{"formula": "CaIrSi2", "sg": "Cmcm", "xc": "r2SCAN", "K_0 [GPa]": 116}
{"formula": "Rh5Pt2", "sg": "C2/m", "xc": "r2SCAN", "K_0 [GPa]": 281}
{"formula": "BiCo2O6", "sg": "P-31m", "xc": "r2SCAN", "K_0 [GPa]": 127}
{"formula": "ZrRhCu2", "sg": "I4/mmm", "xc": "r²SCAN+rVV10", "K_0 [GPa]": 177}
{"formula": "Y3MgZn4", "sg": "R-3m", "xc": "r²SCAN+rVV10", "K_0 [GPa]": 65}
{"formula": "CrTi3V8O28", "sg": "R-3", "xc": "r2SCAN", "K_0 [GPa]": 65}
{"formula": "Li17RhTa18O36", "sg": "P-3m1", "xc": "r2SCAN", "K_0 [GPa]": 174}
{"formula": "LaPt2Al", "sg": "Pnma", "xc": "r2SCAN", "K_0 [GPa]": 112}
{"formula": "HoIn", "sg": "Pm-3m", "xc": "PBEsol", "K_0 [GPa]": 66}
{"formula": "Na2CdGe2Se6", "sg": "Cc", "xc": "r²SCAN+rVV10", "K_0 [GPa]": 26}
{"formula": "Hg3Te2Se", "sg": "Imm2", "xc": "r²SCAN+rVV10", "K_0 [GPa]": 46}
{"formula": "ZrNbSe4", "sg": "P2/m", "xc": "r²SCAN+rVV10", "K_0 [GPa]": 39}
{"formula": "CoAsS (cobalt arsenic sulfide)", "sg": "Pca21", "xc": "r²SCAN+rVV10", "K_0 [GPa]": 149}
{"formula": "Li4MgAl", "sg": "P3m1", "xc": "r²SCAN+rVV10", "K_0 [GPa]": 26}
{"formula": "β-barium hexafluorozirconate", "xc": "r2SCAN", "K_0 [GPa]": 64}
{"formula": "perovskite calcium manganate", "sg": "Pnma", "experimental value": "bulk modulus = 195 GPa (orthorhombic perovskite, 300 K, synchrotron powder XRD in diamond anvil cell)", "xc": "r2SCAN", "K_0 [GPa]": 199}